Q: What does DFT (PBEsol) give for cubic ZnTe (+0.5% uniaxial strain along [111])?
A: The lowest zone-center optical phonon frequency (negative if imaginary) is 179.7 cm^-1, the lattice thermal conductivity (κxx + κyy + κzz)/3 at 300 K is 21.94 W/m·K, the lattice thermal conductivity perpendicular to the c axis at 300 K is 21.80 W/m·K, the c-axis lattice thermal conductivity at 300 K is 22.22 W/m·K and the average κL at 300 K (isotopically pure) is 23.12 W/m·K.
Measurements on unstrained ZnTe (F-43m) find a thermal conductivity of 0.18 W/(cm K) (300 K, lattice part). Measurements on unstrained ZnTe (cubic, F-43m) find a thermal conductivity of 18 W/(m K) (300 K).

Task: estimate the r2SCAN+D3(BJ)-ATM result for SrCO3 (space group No. 160) (+1% uniaxial strain along [1-100]) (remark: without LO-TO splitting).
Answer: highest-frequency Γ mode without LO–TO splitting 1441 cm^-1
In experiments on unstrained SrCO3 (Pnma), the highest zone-centre phonon is 1546 cm⁻¹ (298 K, Raman spectroscopy).

Q: What does SG4 give for Cd2GeSiAs4 (space group No. 82)?
A: The heat of formation is 0.0 eV/atom.

Task: estimate the rigid-ion Morse (force field) result for Ca2TiO4 (space group No. 139).
Answer: average volume per atom 12 Å³/atom

Q: What does r2SCAN meta-GGA give for KIn2ClBr2 (space group I4/mmm)?
A: The relative permittivity εr (electronic contribution, averaged over directions) is 4.592 and the zero-frequency electronic refractive index (directional average) is 2.143.

Q: What does vdW-DF3-opt1 give for CaPtAs2O8 (space group No. 12) (+1% biaxial strain in the (001) plane)?
A: The E(ε) − E(0) is 0.724 meV per atom and the mean in-plane stress σ∥ (positive = tensile) is 1.082 GPa.

Task: estimate the SG4 result for CsInSe2 (space group No. 119) (remark: without LO-TO splitting).
Answer: highest-frequency Γ mode without LO–TO splitting 217 cm^-1

Q: What does PBEsol on HSE06 bands + spin-orbit coupling give for zinc-blende GaAs (space group F-43m) (+1.5% shear strain between [110] and [001])?
A: The mean mobility of electrons over crystal directions at 300 K is 9542 cm²/(V s) and the one-third of the trace of the hole mobility tensor at 300 K is 577.0 cm²/(V s).
As measured, unstrained GaAs (F-43m) has a hole mobility of 400 cm²/(V s) (bulk). As measured, unstrained GaAs (ZnS type, F-43m) has an electron mobility of 8500 cm²/(V s).

Q: What does r2SCAN+SOC give for MgCd2Be2Te5 (space group I-4m2)?
A: The harmonic mean of the directional hole effective masses is 0.291 m₀.

Q: What does r2SCAN meta-GGA give for Mg6ZrTe8 (space group No. 225) (remark: without LO-TO splitting)?
A: The highest-frequency Γ mode without LO–TO splitting is 276 cm^-1.

Task: estimate the HSE06 hybrid DFT result for InGa3Al4Sb8 (space group No. 160).
Answer: heat of formation -0.3 eV/atom

Task: estimate the HSE06 hybrid DFT result for VRu2 (space group No. 71) (on the lattice of VNi2).
Answer: calculated band gap 0.0 eV